DFT results

With LDA, we obtain for NaBiS2 (R-3m) (remark: doubtful) a hole effective mass (harmonic mean over directions) of 1.279 mₑ.
Calculations on LiAgGa2S4 (I-42m) with rSCAN (remark: doubtful: the differences between the cells may be largely numerical noise or rounding) yield an effective mass of electrons of 0.25 mₑ.
With optB88-vdW, we obtain for beta-Ti (remark: doubtful) a C$_{11}$ of 97.47 GPa, a C$_{12}$ of 117.0 GPa and a C$_{44}$ of 35.62 GPa.
With PBEsol, we obtain for CdCuO2 (Pmc21) a volumetric mass density of 6.775 g cm⁻³, an average distance from each atom to its closest neighbor of 1.995 angstrom, an a-axis length of 3.694 angstrom, a unit-cell parameter b of 5.051 angstrom, a unit-cell parameter c of 5.465 angstrom and an average distance from the Cu site to its 4 nearest neighbors of 1.952 angstrom.
Calculations on F$_3$Sc (Pm$\bar{3}$m) with BLYP yield a bulk elastic modulus of 93 GPa. Experiment gives it a bulk modulus of 60 GPa (powder, high-pressure diffraction in silicone oil).
Calculations on InS (P6$_3$/mmc) (external pressure of 1.5 GPa) with PBE+D3(BJ) yield a V/N of 26.0 A^3/atom. As measured, InS (Pnnm) at ambient pressure has a volume of 23.29 Å³/atom (diffraction).
With PBEsol, we obtain for La5AlO9 (R3) a calculated lowest direct band-gap energy E$_{dir}$ of 3.874 eV.
With CHGNet 0.3.0+D3(BJ) (machine-learned potential), we obtain for cubic CsF$_3$Pb (uniaxially strained by -1% along [001]) an energy difference ΔE with respect to the unstrained lattice of 0.701 meV atom⁻¹ and a uniaxial stress σ (positive in tension) of -0.894 GPa.
With PBEsol, we obtain for ordered Cd$_{0.5}$Zn$_{0.5}$S (P3m1) a V/N of 21.9 A^3/atom.
With r²SCAN, we obtain for rhombohedral BiFeO$_3$ (external pressure of 4 GPa) an a-axis length of 5.534 angstrom, a unit-cell parameter c of 13.60 angstrom, a volumetric mass density of 8.642 g cm⁻³, an average distance from each atom to its closest neighbor of 2.012 angstrom, a shortest Bi–X distance (X in the first shell) of 2.304 angstrom and a first-shell Bi bond distance (max.) of 2.447 angstrom. As measured, BiFeO3 (R3c) at ambient pressure has a density of 8.31 g/cm³ (polycrystal, pycnometer). As measured, BiFeO3 (R3c) at ambient pressure has a = 5.58, c = 13.857 Å (powder X-ray diffraction).
With mBJ, we obtain for CrNaO$_2$ (C2/m) (biaxially strained by +3% in the (001) plane, cell otherwise fixed) a magnetic moment of 0.00 μ_B/atom.
Calculations on GaIn$_2$Sb$_3$ (P3m1) with r²SCAN yield a volumetric mass density of 5.551 g cm⁻³, an average distance from each atom to its closest neighbor of 2.747 angstrom, an a-axis length of 4.539 angstrom, a unit-cell parameter c of 11.14 angstrom and an average distance from the Sb site to its 4 nearest neighbors of 2.783 angstrom.
With PBEsol+D3(BJ), we obtain for Al$_3$B$_5$N$_8$ (Cm) (+2% strain along [100], no Poisson relaxation) an effective mass of electrons of 0.41 mₑ.
Calculations on Ni$_2$Si (I4/mmm) (in the unit cell of Pt$_2$Si) with r²SCAN yield a density of states N(E) averaged over approximately E$_F$ ± 0.2 eV of 0.613 states/eV per atom, an avg. Fermi velocity v$_F$ of 4.931 10⁵ m/s and a maximum atom-resolved spin moment of 0.000 μ_B.
Calculations on rock-salt GaAs (Fm-3m) with PBE yield a V/N of 19.6 A^3/atom. When GaAs (F-43m) is measured, the volume is 22.59 Å³/atom (diffraction).
Calculations on fcc Cu with PBE yield a density of states N(E) averaged over approximately E$_F$ ± 0.2 eV of 0.306 states/eV per atom and an avg. Fermi velocity v$_F$ of 10.88 10⁵ m/s.
With r²SCAN, we obtain for hexagonal FeSe a density of states N(E) averaged over approximately E$_F$ ± 0.2 eV of 1.138 states/eV per atom, a spin polarization ratio near the Fermi energy of -44.98 % and a maximum atom-resolved spin moment of 2.886 μ_B.
With r²SCAN, we obtain for orthorhombic Ca$_3$Mn$_2$O$_7$ (Cmc2$_1$) a hole effective mass (harmonic mean over directions) of 2.755 mₑ and a maximum atom-resolved spin moment of 2.759 μ_B.
With PBE, we obtain for CuAu-I-type IrMn (biaxial ε$_∥$ = +1.2%, (110) plane) a density of states N(E) averaged over approximately E$_F$ ± 0.4 eV of 1.084 states/eV per atom, a maximum atom-resolved spin moment of 2.454 μ_B, an energy difference ΔE with respect to the unstrained lattice of 4.773 meV atom⁻¹ and a direction-averaged in-plane stress σ$_{ip}$ (positive for tension) of 4.804 GPa.
Calculations on ordered In$_{0.5}$Ga$_{0.5}$P$_{0.5}$As$_{0.5}$ (R3m) with PBE yield a V/N of 25.1 A^3/atom.
With GFN1-xTB (tight binding), we obtain for O$_2$Ti (Pnma) (sheared by +2.25% between the [100] and [001] axes) (remark: doubtful: it relaxed to a cell whose proportions differ from the given one's by over 8%) an energy difference ΔE with respect to the unstrained lattice of 0.366 meV atom⁻¹ and a shear stress of 0.347 GPa.
With PBEsol, we obtain for CsKTe (F$\bar{4}$3m) a Voigt–Reuss–Hill shear modulus of 4.46 GPa, a Young's modulus (Voigt–Reuss–Hill average) of 11.97 GPa, a C$_{11}$ of 20.32 GPa, a C$_{12}$ of 8.59 GPa and a C$_{44}$ of 3.72 GPa.
Calculations on ordered SrHf$_{0.5}$Ti$_{0.5}$O$_3$ (Pmm2) (biaxial ε$_∥$ = +1.2%, (001) plane) with PBEsol (remark: doubtful) yield a hole effective mass (harmonic mean over directions) of 1.422 mₑ.
With PET-MAD-S 1.6 (machine-learned potential), we obtain for InGa2Sb2As (Cm) a lowest zone-center optical phonon frequency (negative if imaginary) of 52.15 cm-1.